DFT results

With DFT-HSE06, we obtain for a gold substitutional on tellurium in beta-TeO₃ (12.5% Au) a calculated widest gap near the Fermi level of 1.992 eV, a calculated gap between filled and empty levels of 0.126 eV, a net spin moment of the cell of 1 μB and a largest spin moment on one atom of 0.133 μB. In the lab, undoped TeO3 (R-3c) shows a band gap of 3.1 eV (reanalysis of a published diffuse reflectance spectrum).